Computed values

Ta3S5 (21-2) (P1), terminated by 5 S, with 5 Ta beneath / r2SCAN / E_vac − EF: 6.0 eV
Ca5Si3 (001) (I4/mcm), terminated by 2 Ca, with CaSi2 beneath / r2SCAN / E_vac − EF: 3.1 eV
YbB2 (0001) (P6/mmm), terminated by half a plane of Yb, with 2 B beneath / r2SCAN / E_vac − EF: 3.0 eV
Hf3NbO (111) (Pm-3m), O-terminated, with Hf3Nb beneath / r2SCAN / E_vac − EF: 4.2 eV
6R-TaSe2 (R3m), (0001) surface, ending in Se over Ta / r2SCAN+rVV10 / E_vac − EF: 5.5 eV [experimental value: TaSe2 (P63/mmc): work function 5.5 eV (film, 4 layers, in-situ ultraviolet photoemission)]
CsCl-type YAg (100), terminated by half a plane of Ag, with Y beneath / r2SCAN / E_vac − EF: 3.8 eV
MnCu4Sn (111) (F-43m), Sn-terminated, with Cu beneath / r2SCAN / E_vac − EF: 4.7 eV
Sc5As2Se (100) (Pnma), terminated by 2 As, with Sc beneath / r2SCAN / E_vac − EF: 3.4 eV
V3SiC (010) (Cmcm), terminated by 2 V, with V beneath / r2SCAN / E_vac − EF: 4.2 eV
PrVGe3 (10-11) (P63/mmc), terminated by half a plane of Ge, with V beneath / r2SCAN / E_vac − EF: 4.7 eV
NdAu3Al7 (10-11) (R-3c), Al-terminated, with AuAl and Nd beneath / r2SCAN / E_vac − EF: 4.0 eV
BaAu5 (0001) (P6/mmm), terminated by half a plane of Au, with BaAu2 beneath / r2SCAN / E_vac − EF: 4.0 eV
HgGaSbTe (10-11) (R3m), Hg-terminated, with Sb beneath / r2SCAN+rVV10 / E_vac − EF: 4.0 eV
GdB2 (P6/mmm), (0001) surface, ending in half a plane of Gd over 2 B / r2SCAN / E_vac − EF: 3.1 eV
Ho2Zn17 (R-3m), (10-11) surface, ending in Zn over 2 Zn / r2SCAN / E_vac − EF: 4.2 eV
CuHg2GaSe4 (001) (I-4), CuHg-terminated, with 2 Se beneath / r2SCAN+rVV10 / E_vac − EF: 5.3 eV
L21 Ru2MnGa (110), Ru2MnGa-terminated, with Ru2MnGa beneath / r2SCAN / E_vac − EF: 4.6 eV
PrRhSi2 (Cmcm), (001) surface, ending in PrRhSi2 over PrRhSi2 / r2SCAN / E_vac − EF: 3.9 eV
FeCo2Ge2 (001) (Pmma), Ge-terminated, with 2 Co beneath / r2SCAN / E_vac − EF: 4.6 eV
EuAl2Ge2 (10-10) (P-3m1), Eu-terminated, with AlGe beneath / r2SCAN / E_vac − EF: 2.4 eV
La2Pd4GaSi3 (001) (P-4m2), terminated by half a plane of La, with Si beneath / r2SCAN / E_vac − EF: 2.0 eV
VAu2 (110) (Immm), VAu2-terminated, with VAu2 beneath / r2SCAN / E_vac − EF: 4.6 eV
Ba2Ag3AlSn4 (P-4m2), (100) surface, ending in BaAgAlSn2 over BaAg2Sn2 / r2SCAN / E_vac − EF: 3.7 eV
Mg13Co (001) (C2/m), Mg-terminated, with Mg and 2 Mg beneath / r2SCAN / E_vac − EF: 3.5 eV